First-principles data

At the PET-MAD-S 1.6 (machine-learned potential) level, Ba3Ca in P4/mmm shows a V/N of 57.8 Å³/atom.

According to r2SCAN+SOC, LaPdZnSi2 in I-4m2 has a V/N of 18.2 Å³/atom.

At the GAM level, TaNb3Co4Si4 in P-43m shows a V/N of 14.4 Å³/atom.

At the MACE-MPA-0+D3(BJ) (machine-learned potential) level, Cl2CuLi4N in Immm shows a V/N of 15.0 Å³/atom.

As measured, Ac2O3 (P-3m1) has a volume of 18.16 Å³/atom (diffraction). According to DFT (PBEsol), Ac2O3 in P-3m1 has a V/N of 17.8 Å³/atom.

At the SevenNet-0 (machine-learned potential) level, CdPb2S3 in Immm shows a V/N of 25.0 Å³/atom.

At the OFR2 level, Pb2MgS2Se in P-3m1 shows a V/N of 23.8 Å³/atom.

At the DFT (PBEsol) level, Cu2GeSeTe3Zn in P1 shows a V/N of 25.2 Å³/atom.

According to DFT-LDA, Al2NP in R3m has a V/N of 14.6 Å³/atom.

At the SevenNet-l3i5 (machine-learned potential) level, Sr3Sc2O5Te in P4/mmm shows a V/N of 17.9 Å³/atom.

In the lab, unstrained Li (Im-3m) shows a volume of 21.63 Å³/atom (293 K, diffraction). At the MEAM (force field) level, Li in Im-3m (+2.4% uniaxial strain along [001]) shows a V/N of 21.5 Å³/atom.

As measured, InNbO4 (P2/c) has a volume of 11.96 Å³/atom (diffraction). According to rMS-RPBEl, InNbO4 in Pnc2 has a V/N of 12.5 Å³/atom.

According to r2SCAN+rVV10, C3Ge2Si4Ta in Cm has a V/N of 14.2 Å³/atom.

According to MACE-MPA-0 (machine-learned potential), ordered In0.75Ga0.25P in P3m1 has a V/N of 25.3 Å³/atom.

According to PET-MAD-S 1.6 (machine-learned potential), Ag2Al2Mg in C2/m has a V/N of 17.4 Å³/atom.

At the r2SCAN meta-GGA level, Sr6Bi3IBr2 in C2/m shows a V/N of 39.2 Å³/atom.

According to DFT-LDA, Cd2Ge2PSbAs2 in C2 has a V/N of 24.9 Å³/atom.

At the r2SCAN+SOC level, GaPd2Y3 in P4/mmm shows a V/N of 21.9 Å³/atom.

According to HSE06 hybrid DFT, Nb3Ru4Cu in I4/mmm (-3.6% biaxial strain in the (001) plane) has a V/N of 14.3 Å³/atom.

At the PET-OMat-S (machine-learned potential) level, chalcopyrite Ga0.5Al0.5N shows a V/N of 11.2 Å³/atom.

At the PET-OMAD-S (machine-learned potential) level, CaMgZnAl in F-43m (at 1.5 GPa) shows a V/N of 20.0 Å³/atom.

At the r2SCAN meta-GGA level, CdInSbSe in R3m shows a V/N of 32.2 Å³/atom.

At the DFT (PBEsol) level, antiperovskite AsMg3N in Pm-3m shows a V/N of 14.9 Å³/atom.

At the HSE06 hybrid DFT level, AgCu2Gd3O6 in C2/m shows a V/N of 16.5 Å³/atom.

According to HSE06 hybrid DFT, rhombohedral AlBiO3 has a V/N of 11.1 Å³/atom.

When As2Te3 (C2/m) is measured, the volume is 28.45 Å³/atom (diffraction). At the CHGNet 0.3.0+D3(BJ) (machine-learned potential) level, rhombohedral As2Te3 shows a V/N of 26.9 Å³/atom.

At the EAM (force field) level, Cu3Ta in Pm-3m shows a V/N of 12.5 Å³/atom.

At the DFT-LDA level, BaMg3Te4 in Pm-3m shows a V/N of 30.3 Å³/atom.

At the PET-OMAD-S (machine-learned potential) level, Te2TlY in R-3m shows a V/N of 32.9 Å³/atom.

Experiment gives KO3Ta (Pm-3m) a volume of 12.69 Å³/atom (298 K, diffraction). According to DFT (PBEsol), perovskite KO3Ta has a V/N of 12.7 Å³/atom.

At the optPBE-vdW level, ordered Ga0.5Al0.5BSb2 in Pmm2 ((001) plane strained biaxially by +1%) shows a V/N of 24.6 Å³/atom.

According to r2SCAN meta-GGA, Ga5AlP4Sb2 in Pmm2 (+0.75% biaxial strain in the (001) plane) has a V/N of 23.1 Å³/atom.